Calculated properties

PET-OMat-S (machine-learned potential) run on rhombohedral Ga₅AlAs₆ in R3, rhombohedral finished: C44 = 32.37 GPa, Voigt-Reuss-Hill Poisson ratio ν_VRH = 0.236, empirical Vickers hardness estimate = 5.791 GPa, speed of sound (longitudinal, polycrystalline) = 4.806 km s⁻¹, shear sound speed (polycrystalline) = 2.825 km s⁻¹, θD from the mean sound velocity = 324.3 K
PBE+D3 run on orthorhombic LaGaO₃ in Imma, orthorhombic, uniaxially strained by -0.75% along [001] finished: calculated minimum direct energy gap = 3.355 eV [measured: unstrained LaGaO3 (Pnma): band gap 4.4 eV]
HSEsol run on TiSiO4 in C2, +1.5% biaxial strain in the (001) plane finished: calculated bandgap = 5.3 eV
rSCAN run on simple cubic Sb, under an applied pressure of 6 GPa finished: V/N = 27 A^3/atom [measured: Sb (Pm-3m) at ambient pressure: volume 31.55 Å³/atom (diffraction)]
HSE06@PBE run on orthorhombic HfZrSi₂O₈ in Amm2, orthorhombic, under an applied pressure of 3 GPa finished: calculated minimum direct energy gap = 4.719 eV
DFT (PBEsol) run on trigonal Al₃SbAs₂ in P3m1, trigonal, applied [11-20]–[1-100] shear of +2.25% finished: total energy per atom referenced to zero strain = 1.504 meV/atom, shear stress component = 0.859 GPa
DFT (PBEsol) run on MoSeTe, nanosheet, in-plane εxx = εyy = +4.8% finished: average nearest-neighbour interatomic distance = 2.623 Å, geometric thickness (center to center of the outermost atoms) = 3.360 Å, shortest center-to-vertex distance in the Se coordination polyhedron = 2.570 Å, distance from Se to its farthest first-shell neighbor = 2.570 Å
EAM (force field) run on orthorhombic PtCu₃ in Pmmm, orthorhombic (remark: doubtful: it relaxed to a cell whose proportions differ from the given one's by over 8%) finished: V/N = 12 A^3/atom
GFN1-xTB (tight binding) run on hexagonal ordered W₀.₅Mo₀.₅Se₂ in P-6m2, hexagonal, (0001) in-plane biaxial strain of +0.75% finished: calculated minimum direct energy gap = 1.211 eV [measured: unstrained W0.5Mo0.5Se2 (alloy, P63/mmc): smallest direct gap 1.56 eV (optical absorption at room temperature)]
r2SCAN meta-GGA run on monoclinic ordered NiSi₀.₂₅Ge₀.₇₅ in Pm, monoclinic, uniaxially strained by +2% along [010] finished: unit-cell parameter a = 5.247 Å, length of lattice vector b = 3.463 Å, unit-cell edge length c = 5.725 Å, density ρ = 7.673 g/cm3, average nearest-neighbour interatomic distance = 2.311 Å, shortest center-to-vertex distance in the Ge coordination polyhedron = 2.321 Å
PET-OMat-S (machine-learned potential) run on cubic CuZr in Pm-3m, cubic, (111) in-plane biaxial strain of -1.5% (remark: without LO-TO splitting) finished: highest-frequency Γ mode without LO–TO splitting = 169 cm⁻¹
DFT (PBEsol) run on GaP finished: calculated bandgap = 1.5 eV [measured: band gap 2.26 eV (cubic, 300 K)]
revPBE run on rhombohedral Cs₃LuCl₃Br₃ in R3m, rhombohedral, under an applied pressure of 1 GPa finished: calculated minimum direct energy gap = 4.840 eV
DFT (PBEsol) run on tetragonal RuAl₂ in I4/mmm, tetragonal finished: V/N = 14 A^3/atom
r2SCAN meta-GGA run on LiGa in Fd-3m finished: V/N = 15 A^3/atom [measured: volume 14.54 Å³/atom (diffraction)]
r2SCAN meta-GGA run on trigonal K₃B₂Nb₃O₁₂ in P31m, trigonal, (0001) in-plane biaxial strain of +2.4% finished: calculated minimum direct energy gap = 2.341 eV
r2SCAN meta-GGA run on Ti2ZrMoSi4 in C2/m finished: N(E) within ~0.2 eV of EF = 0.492 states/eV per atom
r2SCAN meta-GGA run on monoclinic Mg₂Cd₆S₃Se₅ in Cm, monoclinic finished: hole effective mass mh* harmonically averaged over directions = 0.418 m0
PET-OMAD-S (machine-learned potential) run on trigonal TiNb₂CN₂ in P3m1, trigonal finished: lowest optical-branch frequency at the BZ center (negative for an imaginary mode) = 121.3 cm⁻¹
HSE06 hybrid DFT run on monoclinic HfO₂ finished: calculated bandgap = 5.7 eV [measured: band gap 5.8 eV (monoclinic)]
r2SCAN meta-GGA run on Ti6NbN7 in R-3m, at 9 GPa finished: V/N = 9 A^3/atom
GW (G₀W₀@LDA) run on MoSSe in P-6m2, +1.8% shear strain between [1-100] and [11-20] (remark: doubtful) finished: calculated bandgap = 1.0 eV [measured: MoSSe (P3m1): optical gap 1.68 eV (film, 1 layer, photoluminescence)]
DFT (PBEsol) run on cubic Nb₆CoCu in Pm-3, cubic (remark: doubtful: the average over energy may be far from the value at the Fermi level itself, and can even change the other way) finished: N(E) within ~0.2 eV of EF = 0.952 states/eV per atom
PBE+D2 run on tetragonal ScNbGa₂ in P4/mmm, tetragonal finished: calculated bandgap = 0.0 eV